Calculations on Nb substituting for Ta in GaTa4Se8 [F-43m] (25% Nb) with SCAN (remark: doubtful) yield a density of states N(E) averaged over approximately EF ± 0.4 eV of 0.368 states/eV per atom. Calculations on a sheet of InSe with PBE+D3(BJ) yield an ionization potential (IP) of 6.0 eV. With DFT (PBE), we obtain for the (11-20) facet of B82-Zr2Al [P63/mmc, No. 194] (t_film = 4.9 Å) (remark: doubtful: it includes the strain energy of another functional's geometry) a specific surface energy of 1.7 J/m2. Calculations on HfSiO4 [I41md] with SevenNet-l3i5 (machine-learned potential) yield a mean atomic volume of 10 Å^3/atom. In the lab, HfSiO4 (I41/amd) shows a volume of 10.73 Å³/atom (diffraction). Calculations on a two-dimensional crystal of Al3BN4 with r2SCAN meta-GGA yield a heat of formation of -1.0 eV per atom. Calculations on a sheet of BiSb3Te3Se3 with DFT (PBEsol) yield a mixing enthalpy ΔH_mix with respect to BiSb3Te6 and BiSb3Se6 in the same 2D structure of 11.83 meV/atom. With r2SCAN meta-GGA, we obtain for a sheet of PtS2 [P-3m1] (3 layers) a hole effective mass mh* harmonically averaged over directions of 0.898 mₑ. Calculations on GaAl4As5 [R3m] with DFT-LDA yield a calculated energy gap of 1.0 eV. Calculations on the Bi_Sn defect (site 1 of 2) in rhombohedral Sn2Pb3Ge5 [R3m, No. 160] (with 25% bismuth) with r2SCAN meta-GGA yield a density of states N(E) averaged over approximately EF ± 0.4 eV of 0.172 states/eV per atom. With WC, we obtain for a two-dimensional crystal of Sc3Sb2AsSe3Te6 (remark: doubtful) an ionization potential (IP) of 5.8 eV. Calculations on the (11-20) facet of rhombohedral Sr2OS [R-3m, No. 166] (t_film = 5.9 Å) with DFT (PBEsol) yield a specific surface energy of 0.9 J/m2. Calculations on a sheet of ZrTiN2Cl2 [P2/m] (2 layers) with PBE+D3(BJ) yield a conduction band minimum below the vacuum level of 5.5 eV.